Calculated properties

anorpiment (arsenic trisulfide), at a pressure of 1 GPa / HSE06+D3(BJ) / theoretical direct band gap: 2.766 eV / directionally averaged hole effective mass (harmonic mean): 1.163 m0 / median optical transition energy: 5.966 eV; vs lab value: As2S3 (phase not stated) at ambient pressure: smallest direct gap 2.9 eV (single crystal, optical absorption and reflectivity)
BaSrSn4 (space group P2/m) / PBEsol / mean atomic volume: 33.2 Å³ per atom
In6TaVO8 (space group Pmm2), (001) plane strained biaxially by +1.6% / r2SCAN / strain energy per atom: 1.712 meV/atom / half-trace of the in-plane stress tensor (compression negative): 0.958 GPa
CoV (space group Pm-3m) / OFR2 / mean atomic volume: 11.8 Å³ per atom
CuPt-ordered InGaAs2 / GW (G0W0 from HSE06) / theoretical E_gap: 0.71 eV; vs lab value: Ga0.5In0.5As (alloy, F-43m): band gap 0.72 eV (polycrystal, 300 K, direct, n = 5e16 to 2.5e18 cm-3, photoconductivity)
IrPdNi4Ge4Si2 (space group I4mm), +1.6% biaxial strain in the (100) plane / SOGGA / N(E) within ~0.4 eV of EF: 0.491 states/eV per atom
C6H8Cl2N2Pd (space group P2/c), (010) plane strained biaxially by +2% / BEEF-vdW / electron band mass: 1.82 m0
Ag5Sn2 (space group P4/mmm) / PBEsol / mean atomic volume: 19.8 Å³ per atom
Hf2FeIr (space group P4/mmm) / MN15-L / net spin moment: 0.25 μ_B/atom
AlHf2NbO8 (space group I-4m2) / PBEsol / electron band mass: 1.19 m0
Cd2Al2Te5 (space group P-3m1) / MACE-MPA-0+D3(BJ) (machine-learned potential) / ΔEf: -0.30 eV/atom
MnZn12 (space group Im-3) / PBEsol / B0: 88 GPa
AlB2-type magnesium diboride (space group P6/mmm) / vdW-DF3-opt2 / c13: 32.37 GPa / c33: 269.4 GPa / c44: 74.73 GPa / isotropic Poisson ratio (VRH): 0.176 / polycrystalline longitudinal sound velocity: 10.85 km s⁻¹ / transverse acoustic velocity vT in polycrystalline form: 6.803 km s⁻¹; vs lab value: Poisson's ratio 0.181 (ceramic, resonant ultrasound spectroscopy)
Zn2HfPbO6 (space group R3) / SevenNet-0 (machine-learned potential) / isotropic shear modulus μ (Hill approximation): 52.03 GPa / VRH Young's modulus: 139.0 GPa / c11: 235.8 GPa / c12: 122.8 GPa / c13: 94.25 GPa / c33: 188.9 GPa
alpha-lead(II) oxide (space group P4/nmm), [110] axis strained uniaxially by +2% / r2SCAN / theoretical E_gap: 1.59 eV; vs lab value: unstrained PbO (tetragonal, P4/nmm): band gap 1.9 eV (indirect)
delafossite AgScO2 (space group R-3m) / r2SCAN / c13: 84.12 GPa / c33: 355.7 GPa / c44: 11.19 GPa / isotropic Poisson ratio (VRH): 0.368